Simulation summary

InS [Pnnm]
functional: r2SCAN50
theoretical energy band gap: 4.8 eV
experiment: band gap 1.9 eV (orthorhombic)

orthorhombic Al$_4$PdCo$_2$ [Imm2, #44]
functional: r2SCAN+rVV10
remark: doubtful: it includes the strain energy of another functional's geometry
formation energy from the elements: -0.3 eV/atom

Mg2Zn2S3Te [R3m]
functional: SevenNet-l3i5 (machine-learned potential)
second-order elastic constant C$_{44}$: 11.44 GPa
VRH Poisson's ratio: 0.359
isotropic aggregate V$_P$: 4.541 km s⁻¹
shear sound speed (polycrystalline): 2.132 km s⁻¹
Debye temperature from elastic constants: 247.8 K

cubic MgCoHf$_2$ [F$\bar{4}$3m, #216]
functional: WC
D(E) averaged from about 0.2 eV below to about 0.2 eV above E$_F$: 1.299 states/eV per atom
average v$_F$: 1.607 10⁵ m/s
spin polarisation near the Fermi level: 21.24 %
highest spin magnetic moment among all atomic sites: 0.318 μB

tetragonal Sn$_2$NbTiAs$_2$ [P4mm, #99]
functional: PBEsol
D(E) averaged from about 0.2 eV below to about 0.2 eV above E$_F$: 0.333 states/eV per atom
polycrystalline shear modulus in the Voigt-Reuss-Hill approximation: 60.43 GPa
Young's modulus (Voigt–Reuss–Hill average): 154.4 GPa
second-order elastic constant C$_{11}$: 188.9 GPa
second-order elastic constant C$_{12}$: 109.2 GPa
second-order elastic constant C$_{13}$: 50.71 GPa

monoclinic ordered Ba$_{0.5}$Sr$_{0.5}$O$_2$ [C2/m, #12], under 16 GPa pressure
functional: PBEsol
50th-percentile optical transition energy: 10.07 eV

NbMo3CN3 [P3m1]
functional: LAK
D(E) averaged from about 0.2 eV below to about 0.2 eV above E$_F$: 0.314 states/eV per atom

Ag2CdZn3Ga2S8 [P1], +3% uniaxial strain along [010]
functional: PBEsol
average electron effective mass: 0.15 m0

SnPb2Si13 [P-42m], -2.4% biaxial strain in the (001) plane
functional: PET-MAD-S 1.6 (machine-learned potential)
volume per atom: 23 Å3/atom

hexagonal silicon(IV) selenide [P6$_3$22, #182]
functional: HSE06
volume per atom: 34 Å3/atom
experiment: SiSe2 (Ibam): volume 28.28 Å³/atom (diffraction)

orthorhombic In$_3$GaP$_2$Sb$_2$ [Amm2, #38]
functional: HSE06
theoretical direct band gap: 0.311 eV

hexagonal SrNiO3 [P63/mmc], +3% uniaxial strain along [1-100]
functional: r2SCAN+rVV10
volume per atom: 12 Å3/atom

orthorhombic WLa$_2$O$_6$ [Pmn2$_1$, #31], -2.25% biaxial (001) strain at constant perpendicular cell length
functional: r2SCAN
elastic strain energy: 14.96 meV per atom
⟨σ$_∥$⟩ (tension positive): -7.364 GPa

orthorhombic TiSc$_2$N$_3$ [Cmmm, #65]
functional: MACE-MPA-0 (machine-learned potential)
polycrystalline shear modulus in the Voigt-Reuss-Hill approximation: 169.1 GPa
Young's modulus (Voigt–Reuss–Hill average): 406.3 GPa
VRH Poisson's ratio: 0.202
isotropic aggregate V$_P$: 9.898 km s⁻¹
shear sound speed (polycrystalline): 6.052 km s⁻¹
Debye temperature from elastic constants: 900.6 K

HfZrNb4Mo2C6 [Pm]
functional: r2SCAN
D(E) averaged from about 0.4 eV below to about 0.4 eV above E$_F$: 0.375 states/eV per atom

trigonal Ca$_2$PI [P3m1, #156]
functional: PBEsol
low-frequency dielectric constant: 10